| crystal | symmetry | case | measured | functional | remark | result |
|---|---|---|---|---|---|---|
| GaB3N2P2 | #156 | - | - | DFT-LDA | - | hole effective mass (harmonic mean over directions) 0.635 m₀ |
| Sr3HfTiO7 | I4mm | -1.2% biaxial strain in the (001) plane | - | PBE0 | - | calculated smallest direct gap 4.428 eV |
| MoW2N3 | #38 | +1.5% biaxial strain in the (010) plane | - | GGA-PBE | - | cell length a 2.931 Å; length of lattice vector b 2.844 Å; c-axis lattice parameter 15.16 Å; mass per unit volume 13.29 g cm⁻³; mean nearest-neighbour distance 2.202 Å; shortest N–neighbor distance in the first coordination shell 2.191 Å |
| Co4AlGe | P-6m2 | - | - | DFT-LDA | - | net magnetization 0.00 Bohr magnetons per atom |
| C49 HfGe2 | - | -0.5% biaxial strain in the (001) plane | unstrained HfGe2 (Cmcm): volume 18.03 Å³/atom (diffraction) | GGA-PBEsol | - | volume 17.4 Å^3/atom |
| Bi2Sn2Ni3 | #12 | +1.5% biaxial strain in the (001) plane | - | GGA-PBEsol | - | volume 19.2 Å^3/atom |
| FeNi | #166 | +1.5% biaxial strain in the (0001) plane | unstrained FeNi (P4/mmm): volume 11.49 Å³/atom (diffraction) | GGA-PBEsol | - | volume 11.0 Å^3/atom |
| GaTlSe2 | - | 2D sheet | - | HSE06@PBE | doubtful | electron affinity 4.10 eV |
| PdPtTi2Si4 | #6 | - | - | MACE-MPA-0 (machine-learned potential) | - | volume 14.6 Å^3/atom |
| Al2Ga3InN6 | #8 | - | - | PET-OMat-S (machine-learned potential) | - | heat of formation -0.70 eV/atom |
| Cs6OCl4 | R-3c | -0.8% uniaxial strain along [11-20] | - | PET-OMAD-S (machine-learned potential) | - | elastic strain energy 0.120 meV per atom; axial stress under uniaxial loading (tensile positive) -0.132 GPa |
| Al2SrSi2 | #164 | at 6 GPa | - | LAK | - | volume 21.1 Å^3/atom |
| Nb2TaC3 | #71 | -1.5% uniaxial strain along [001] | - | GGA-PBEsol | - | mean density of states in a window of roughly ±0.2 eV centred on EF 0.329 states/eV per atom; elastic strain energy 4.032 meV per atom; axial stress under uniaxial loading (tensile positive) -7.850 GPa |
| Sr3HfZr2O9 | P4/mmm | +2% uniaxial strain along [001], other dimensions held | - | GGA-PBEsol | - | hole effective mass (harmonic mean over directions) 1.290 m₀; elastic strain energy 5.415 meV per atom; axial stress under uniaxial loading (tensile positive) 6.334 GPa |
| 4H-SiC | - | +1% biaxial strain in the (10-10) plane | unstrained SiC (4H, P63mc): a = 3.073, c = 10.115 Å, density 3.22 g/cm³ (298 K, from lattice parameters) | GGA-PBEsol | - | c-axis lattice parameter 10.18 Å; mass per unit volume 3.163 g cm⁻³; mean nearest-neighbour distance 1.889 Å; shortest Si–neighbor distance in the first coordination shell 1.888 Å; longest Si–X distance (X = first-shell neighbor) 1.912 Å; εzz (z normal to the (10-10) plane) -0.332 % |
| Ni5Fe2Cu3 | #123 | - | - | WC | - | mean density of states in a window of roughly ±0.2 eV centred on EF 1.015 states/eV per atom; DOS spin polarization near EF -57.68 %; maximum local spin moment 2.874 Bohr magnetons |